DFT results

We ran hybrid DFT (HSE06) on a (110)-oriented Gd11Y5O24 surface (space group C2) (terminated by GdO2 over O, 2 Y, O, GdO2 and GdO3, from the bulk band edges) and found that its EA is 0.55 eV.
We ran hybrid DFT (HSE06) on a (01-11)-oriented Nd2TeS2 surface (space group P-3m1) (terminated by S over Nd, from the bulk band edges) (remark: 4f levels left out) and found that its EA is 3.31 eV.
When a vacant Ge site in Pb3GeO5 (space group P2_1) is calculated with r2SCAN with HSE06 band edges, the no. of unpaired electrons for defect charge +3 is 1, the no. of unpaired electrons for defect charge +2 is 0.00, the no. of unpaired electrons for defect charge 0 is 0.00, the no. of unpaired electrons for defect charge -1 is 1, the no. of unpaired electrons for defect charge -2 is 0.00 and the no. of unpaired electrons for defect charge -4 is 0.00.
When a Cl-on-Se substitution in GaSe (gallium(II) selenide) (space group C2/m) (Wyckoff 4i, at 0.04 0 0.33 in direct coordinates) is calculated with hybrid DFT (HSE06), the ε(−1/+1) − Ev is 1.68 eV and the Ec − ε(−1/+1) is 0.48 eV.
When a Nb–vacancy defect pair (Nb_Zr–Va_Zr) in monoclinic zirconium oxide is calculated with hybrid DFT (HSE06) (remark: shallow levels aren't counted), the lowest stable net charge is -4 e.
When a (100)-oriented Ba2GaSnAs surface (space group P2_1/m) (terminated by As over Ba) is calculated with r2SCAN+rVV10, the direction-averaged surface stress (tensile positive) is 0.7 N/m.
We ran r2SCAN on a learned potential's paths on F migration by the interstitial mechanism in Ca5(BO3)3F (space group Cm) (charge: -1, path: the easiest) and found that its activation energy for migration is 0.05 eV.
We ran DFT (r2SCAN) on a (101)-oriented chalcopyrite CaGeN2 surface (terminated by half a plane of N over Ca, from the bulk band edges) and found that its EA is 0.17 eV.
When a vacant Sb site in gallium(III) antimonide-I (optimal growth conditions for forming the defect) is calculated with r2SCAN+rVV10 with HSE06 band edges (remark: further charges may be stable), the ΔEf(q = +1) with the Fermi energy at the VBM is 2.65 eV, the ΔEf(q = -1) with the Fermi energy at the VBM is 3.17 eV, the ΔEf(q = -2) with the Fermi energy at the VBM is 3.83 eV and the ΔEf(q = -3) with the Fermi energy at the VBM is 4.57 eV.
When a (010)-oriented Fe3Ni2Pd surface (space group Cmmm) (terminated by FeNi over FeNi) is calculated with DFT (r2SCAN), the WF is 4.40 eV.
When a P-on-As antisite defect in ordered InAs0.5P0.5 (space group I-42d) (optimal growth conditions for forming the defect) is calculated with r2SCAN+rVV10 with HSE06 band edges, the formation energy with the Fermi level at midgap is 0.04 eV.
When an I-on-Te substitution in Ca5MgTe6 (space group C2/m) (Wyckoff position 4i (0.26, 0, 0.74), at the chemical potential limit that most favours the defect) is calculated with r2SCAN+rVV10 with HSE06 band edges, the ΔEf(q = +1) with the Fermi energy at the VBM is -1.32 eV and the ΔEf(q = 0) with the Fermi energy at the VBM is 1.02 eV.
We ran r2SCAN+U on a (010)-oriented Hf2MoO6 surface (space group P-1) (terminated by Hf over O) and found that its theoretical surface gap is 0.61 eV.
When a random substitutional alloy of Cu2Hg0.5Mn0.5GeS4 (space group Pmn2_1) is calculated with DFT (r2SCAN), the mean first-shell distance R for Hg–S pairs is 2.56 angstrom and the mean first-shell distance R for Mn–S pairs is 2.43 angstrom.
When an interstitial H atom in ordered Sr0.5Ca0.5P (space group P-62m) is calculated with hybrid DFT (HSE06), the ε(−1/+1) − Ev is 0.27 eV and the Ec − ε(−1/+1) is 0.86 eV.
We ran r2SCAN with HSE06 band edges on a Si-on-Cu antisite defect in Cu2SiSeS2 (space group Imm2) (optimal growth conditions for forming the defect) (remark: further charges may be stable) and found that its formation energy with the Fermi level at midgap is 2.90 eV.
We ran hybrid DFT (HSE06) on an Al–Lu defect pair (Al_Hf–Lu_Hf) in monoclinic hafnium dioxide (space group P2_1/c) and found that its pairing energy for EF = Ev + Eg/2 (energy cost of separating the pair) is 0.01 eV and its pairing energy for n-type limit, EF = Ec (energy cost of separating the pair) is 0.01 eV.
We ran DFT (r2SCAN) on a Be–Hf defect pair (Be_Al–Hf_Al) in wurtzite aluminium nitride and found that its ε(0/+1) − Ev is -0.03 eV and its ε(−1/0) − Ev is 4.78 eV.
We ran hybrid DFT (HSE06) on a random substitutional alloy of V0.9Ti0.1O2 (space group Pnma) and found that its theoretical bandgap is 2.43 eV.
We ran DFT (r2SCAN) on a (110)-oriented Mg2NiIr5B2 surface (space group P4/mbm) (terminated by 2 Ni over MgIr2) and found that its WF is 4.36 eV.
When N on Te's site in NiAs-type MgTe (space group P63/mmc) is calculated with r2SCAN+rVV10 with HSE06 band edges (remark: further charges may be stable), the ε(−1/0) − Ev is 0.28 eV and the Ec − ε(−1/0) is 1.23 eV.
We ran DFT (r2SCAN) on a (0001)-oriented surface of Sr3MgTa2O9 (strontium magnesium tantalate) (space group P-3m1) (terminated by half a plane of Mg over SrO3, from the bulk band edges) and found that its VBM depth below vacuum is 4.29 eV.
When a (001)-oriented SmRhZn surface (space group Pnma) (terminated by Sm over Rh) is calculated with DFT (r2SCAN), the direction-averaged surface stress (tensile positive) is 1.2 N/m.
We ran DFT (r2SCAN) on L12 Fe3Ga and found that its dNN(Fe–Fe) is 2.57 angstrom and its minimum iron–gallium bond distance d_min is 2.57 angstrom.
Measurements on Sb2S3 (Pnma) find a formation enthalpy of -129.7 kJ/mol (powder, 298 K, direct synthesis calorimetry). We ran r2SCAN+rVV10 on Sb2S3 (antimony(III) sulfide) (space group P2_1/m) and found that its formation energy is -0.26 eV per atom.
When a (101)-oriented ZnAl2GeN4 surface (space group I-42m) (terminated by half a plane of Zn over N, from the bulk band edges) is calculated with DFT (r2SCAN), the EA is 2.82 eV.
We ran DFT (r2SCAN) on a neutral vacant Th site in ThPb3 (space group Pm-3m) (thorium-rich environment) and found that its energy of formation with atoms fixed at their unrelaxed positions is 1.74 eV.
We ran hybrid DFT (HSE06) on a N–vacancy defect pair (N_O–Va_Ga) in InGaZnO4 (indium gallium zinc oxide) (space group P2/m) (ordered alloy structure) (remark: v_Ga can rearrange into a lower defect) and found that its pairing energy for n-type limit, EF = Ec (energy cost of separating the pair) is -1.08 eV.
When a N-on-S substitution in TiS2 (titanium(IV) sulfide) (space group R-3m) (optimal growth conditions for forming the defect) is calculated with r2SCAN+rVV10 with HSE06 band edges, the formation energy with the Fermi level at midgap is 1.57 eV.
When a dilute Cr solute in Ru5Si3 (space group Pbam) is calculated with DFT (r2SCAN) (remark: it replaces Si; with a chemical potential of -1.32 eV for the replaced atom), the E_sol relative to the pure solute element is -0.44 eV.
When a (001)-oriented surface of SrAl2S4 (strontium thioaluminate) (space group Fddd) (terminated by half a plane of Sr over S, from the bulk band edges) is calculated with DFT (r2SCAN), the EA is 0.60 eV.
When a Mg-on-La substitution in La2Ti2SiO9 (space group C2/m) (Wyckoff 4i, at 0.11 0 0.69 in direct coordinates) is calculated with r2SCAN with HSE06 band edges (remark: further charges may be stable), the ε(−1/0) − Ev is 1.18 eV and the Ec − ε(−1/0) is 3.08 eV.